Calculated properties

formula & space group & case & functional & remark & result & experiment \\
\hline
tetragonal Y2Au6In(110) surface & I4/mmm & - & r2SCAN & - & work function 3.96 eV & - \\
monoclinic Cu2Ga2Se3S & C2 & - & r2SCAN & - & electronic permittivity by r2SCAN 8.91 & - \\
orthorhombic Au2PbP2 & Cmcm & - & r2SCAN+rVV10 & - & density 10.57 g/cm³; energy above competing phases -39 meV/atom; cohesive energy 3.72 eV/atom; states at Fermi level 0.34 per eV per atom & - \\
CaNiCuP2 & I-4m2 & (112) surface, no spin & r2SCAN & - & surface energy 1.00 J/m2 & - \\
rhombohedral NdPaO4 & R-3m & - & r2SCANh & without LO-TO splitting & highest zone-center phonon frequency 629 cm-1 & - \\
orthorhombic RbSc2F7 & Cmmm & - & r2SCAN & - & shear modulus 43 GPa; Young's modulus 110 GPa & - \\
trigonal Nb3I8 & P3m1 & - & r2SCAN+D4 & - & bulk modulus 23 GPa & - \\
monoclinic Cd4GeTeS5 & Cc & - & r2SCAN & - & volume 25.7 Å³/atom & - \\
monoclinic Mg4CrS5 & Cc & - & r2SCAN & the magnetic order is undecided & largest atomic moment 3.49 μB; magnetisation 0.27 T; lead of parallel spins over the best other order 0.0 meV per magnetic atom & - \\
Co4AlB4 & Immm & - & r2SCAN & - & formation energy -0.25 eV/atom & - \\
monoclinic Pt6SbS11 & P2/m & - & r2SCAN & - & volume 21.1 Å³/atom & - \\
CsAlTiO4 & Pna21 & - & r2SCAN+rVV10 & - & bulk modulus 39 GPa & - \\
HfTa6TeO20 & P-4m2 & - & HSE06 & - & volume 13.7 Å³/atom & - \\
brannerite-type ZnV2O6 & - & gap: HSE06, wavelength: 193, period: 100, width: 30, height: 150 & r2SCAN with the gap of HSE06, with independent particles & - & film's refractive index n at 193 nm 2.07; film's extinction coefficient k at 193 nm 1.24 & - \\
tetragonal Mn2Ni8Ga3Al2Si(201) surface & P4mm & - & r2SCAN & - & surface energy 1.69 J/m2 & - \\
orthorhombic Bi7Ga2O11 & Aem2 & - & r2SCAN & - & density 8.63 g/cm³; energy above competing phases 75 meV/atom; cohesive energy 3.93 eV/atom; states at Fermi level 0.09 per eV per atom & - \\
tetragonal KNbN2 & I-42d & gap: HSE06, wavelength: 248, period: 100, width: 30, height: 150 & Meep, on r2SCAN with the gap of HSE06 & - & wire-grid extinction ratio at 248 nm 19.9 dB; wire-grid transmittance at 248 nm 44 % & - \\
monoclinic CdBe5Se6(101) surface & Cm & - & r2SCAN & - & surface energy 0.44 J/m2 & - \\
cubic Ti2FeRu & Fm-3m & - & r2SCAN & - & volume 13.6 Å³/atom & - \\
orthorhombic PbBiO2I & Cmcm & - & Meep, on r2SCAN with the gap of HSE06 & - & efficiency of a flat lens's zone at 633 nm 63 % & - \\
tetragonal CuCd2InSe4 & I-42m & - & r2SCAN+rVV10 & - & shear modulus 18 GPa; Young's modulus 49 GPa & - \\
rhombohedral BaAgP3(21-31) surface & R-3m & - & LDA & perhaps lowered by a distortion & surface energy 0.45 J/m2 & - \\
rhombohedral Mg2Pt3O8 & R-3m & temperature: 300 & Boltzmann equation in PET-MAD, on a structure that the potential relaxed and DFT didn't & - & mean lattice thermal conductivity at 300 K by the Boltzmann equation in a learned potential 18.74 W/(m K); lattice thermal conductivity in its best direction at 300 K by the Boltzmann equation in a learned potential 23.22 W/(m K); lattice thermal conductivity in its worst direction at 300 K by the Boltzmann equation in a learned potential 9.77 W/(m K); ratio of the best direction's lattice thermal conductivity to the worst's at 300 K by the Boltzmann equation in a learned potential 2.38; mean lattice thermal conductivity with one isotope of each element at 300 K by the Boltzmann equation in a learned potential 18.88 W/(m K); mean width of the phonons, as a share of their frequency, at 300 K by the Boltzmann equation in a learned potential 1.63 % & - \\
LiVO3 & P21/c & - & r2SCAN & - & theoretical band gap 3.42 eV & LiVO3 (C2/c): band gap = 3.1 eV (powder, 295 K, diffuse reflectance) \\
tetragonal BeB2S4 & I-4 & temperature: 300 & r2SCAN & - & lattice thermal conductivity along c at 300 K by the Boltzmann equation in r2SCAN 67.10 W/(m K) & - \\
orthorhombic NiTi2O5 & Cmcm & - & r2SCAN & - & shear modulus 74 GPa; Young's modulus 196 GPa & - \\
cubic MgAlTi6N8 & Fm-3m & - & r2SCAN & - & width of the clear window above the lowest plasmon 0.00 eV; width of the hyperbolic range of photon energy 0.00 eV; chroma C* 33; lightness L* 53; redness a* 33; yellowness b* 3 & - \\
trigonal Sn2As & P-3m1 & - & r2SCAN+rVV10, from the Fermi surface & - & mean plasma frequency 8.62 eV & - \\
cubic Rh2Te & Fm-3m & - & PBEsol & - & net magnetic moment 0.00 μB/atom & - \\
trigonal SnGe2Te3 & P3m1 & - & HSEsol & - & theoretical band gap 0.56 eV & - \\
cubic LuZrCo4(111) surface & F-43m & spin-paired calculation & PBEsol & - & surface energy 2.46 J/m2 & - \\
In5AsP4 & I-4 & temperature: 300 & Boltzmann equation in r2SCAN+rVV10 & - & mean lattice thermal conductivity in r2SCAN with dispersion forces at 300 K 39.1 W/(m K); lattice thermal conductivity in its worst direction at 300 K by the Boltzmann equation in r2SCAN 36.51 W/(m K); ratio of the best direction's lattice thermal conductivity to the worst's at 300 K by the Boltzmann equation in r2SCAN 1.11; mean width of the phonons, as a share of their frequency, at 300 K by the Boltzmann equation in r2SCAN 0.58 %; share of the lattice thermal conductivity that is tunnelling between modes at 300 K by the Boltzmann equation in r2SCAN 0.28 % & - \\